ordered CdSe0.2Te0.8 (space group Imm2), (010) facet, 11.3 Å thick | DFT-HSE06 | computed lowest direct band-gap energy E_dir: 1.926 eV; vs measured: bulk CdSe0.2Te0.8 (alloy, F-43m): band gap 1.43 eV (photoluminescence)
orthorhombic copper cadmium germanium selenide, (110) facet, 10.4 Å thick | PBEsol+D3(BJ) | computed lowest direct band-gap energy E_dir: 0.680 eV; vs measured: bulk Cu2CdGeSe4 (wurtz-stannite, Pmn21): band gap 1.2 eV (300 K, direct)
K2Na2HgAs2 (space group R-3m) | TM | computed lowest direct band-gap energy E_dir: 0.665 eV
KAs2 (space group C2/m), (010) facet, 10.9 Å thick | DFT-HSE06 | computed lowest direct band-gap energy E_dir: 0.654 eV
cesium tetrahydroborate, film, in (001) orientation,, thickness ≈ 14 Å, indices referred to the ordered cell | PBEsol+D3(BJ) | computed lowest direct band-gap energy E_dir: 5.305 eV
Bi5SbSe2Te7 (space group Cm), atomically thin sheet, N = 2 layers | r2SCAN+D3(BJ) | computed lowest direct band-gap energy E_dir: 0.765 eV
KHS (space group R3m), (11-20) surface, 4.9 Å film | DFT-HSE06 | computed lowest direct band-gap energy E_dir: 4.185 eV
GaAlPAs (space group P3m1) | TASK | computed lowest direct band-gap energy E_dir: 2.107 eV
Sr4BiTe2Br (space group I4/mmm), (100) facet, 16.4 Å thick | r2SCAN+D3(BJ)-ATM | computed lowest direct band-gap energy E_dir: 1.330 eV
RbIn4I5, film, in (100) orientation,, roughly 11 Å in thickness, a {310} face of the cubic parent, outermost indium substituted with gold | mTASK | computed lowest direct band-gap energy E_dir: 2.631 eV
silicon monophosphide (space group R3m), atomically thin sheet, N = 2 layers | HSE06+D3 | computed lowest direct band-gap energy E_dir: 2.751 eV; vs measured: bulk SiP (Cmc21): band gap 1.71 eV
ScBi2AlO6 (space group P21/c) | DFT-HSE06 | computed lowest direct band-gap energy E_dir: 3.802 eV
BaTiO3 (space group P21/m), (001) surface, 18.9 Å film | HISS | computed lowest direct band-gap energy E_dir: 6.051 eV; vs measured: bulk BaTiO3 (tetragonal, P4mm): smallest direct gap 3.13 eV (single crystal, 298 K, from k^2 extrapolation, optical absorption edge)
CuAlSSe (space group Cc) | DFT-PBEsol | computed lowest direct band-gap energy E_dir: 1.316 eV
CaYAuGe (space group F-43m), (110) surface, 5.0 Å film | DFT-HSE06 | computed lowest direct band-gap energy E_dir: 0.816 eV
HgZn2S3, film, in (11-20) orientation,, roughly 8 angstroms thick, using the ordered phase's crystallographic axes, outermost sulfur atoms replaced by tellurium | HSEsol | computed lowest direct band-gap energy E_dir: 2.610 eV